At the LDA level, LaYCu2In6 (Amm2) (remark: doubtful: it includes the strain energy of another functional's geometry) shows a formation energy of -0.36 eV per atom.

Measurements on Cs2AgSbCl6 (Fm-3m) find a volume of 30.32 Å³/atom (213 K, diffraction). At the GGA-PBEsol level, Cs2AgSbCl6 double perovskite (Fm-3m) shows a volume of 29.5 Å³ per atom.

According to HSE06, BaCa3Sn8 (R32) has a volume of 33.5 Å³ per atom.

According to AM05, Pd2Si3 (P63/mmc) has an elastic constant C33 of 279.7 GPa, an elastic constant C44 of 39.74 GPa and a Poisson's ratio (Hill average) of 0.409.

At the HISS level, SrCaNi2Ag2Si4 (C222) shows a transverse speed of sound in a polycrystal of 3.016 km/s and an elastic Debye temperature of 385.2 K.

At the GGA-PBEsol level, cerium oxytelluride (P-3m1) shows a transverse speed of sound in a polycrystal of 2.720 km/s and an elastic Debye temperature of 330.3 K.

According to rev-vdW-DF2, dicopper selenide (C2/m) (keeping the Cu2Te lattice) has a density of states within about 0.2 eV of the Fermi level of 0.162 states/eV per atom.

At the LDA level, CoAuCu (P3m1) shows a density of states within about 0.2 eV of the Fermi level of 1.055 states/eV per atom, a mean Fermi velocity of 3.131 10⁵ m/s, a spin polarisation near the Fermi level of -68.89 % and a largest spin moment on one atom of 1.626 μB.

At the r²SCAN+rVV10 level, ZrTi2S5Se (Cm) (remark: without LO-TO splitting) shows a highest zone-center phonon frequency of 365 cm⁻¹.

At the PBEsol+D3(BJ) level, LiIn2SbTe2 (I-4m2) (under biaxial strain of +0.75% in the (110) plane) shows a volume of 31.6 Å³ per atom.

According to HSE06, Ga3AlP4 (R3m) has a calculated band gap of 2.26 eV.

At the GGA-PBEsol level, MoPdNi2Ge2 (P4mm) (uniaxial strain ε = -1% along [001]) shows a density of states within about 0.2 eV of the Fermi level of 0.834 states/eV per atom, an energy relative to the unstrained cell of 0.763 meV/atom and a uniaxial stress, positive in tension of -1.824 GPa.

According to GGA-PBEsol, WPd3 (I4/mmm) (at 5 GPa) has a lowest optical phonon at the zone centre (negative if imaginary) of 131.4 cm⁻¹.

At the PET-OMat-S (machine-learned potential) level, CaPdGa2Si (I4mm) shows a bulk modulus of 74 GPa.

Experimentally, SnSe2 (P-3m1) has a formation enthalpy of -125 kJ/mol, or -0.432 eV/atom (298 K). According to PET-OMat-S+D3(BJ) (machine-learned potential), stannic selenide (I-42d) (remark: doubtful: it relaxed to a cell whose proportions differ from the given one's by over 8%) has a formation energy of -0.30 eV per atom.

Experiment gives unstrained GaSe (ε, P-6m2) a highest zone-centre phonon of 308 cm⁻¹ (298 K, A1' mode, Raman). At the rVV10 level, delta-gallium monoselenide (uniaxial strain ε = +1% along [1-100]) (remark: without LO-TO splitting) shows a highest zone-center phonon frequency of 286 cm⁻¹.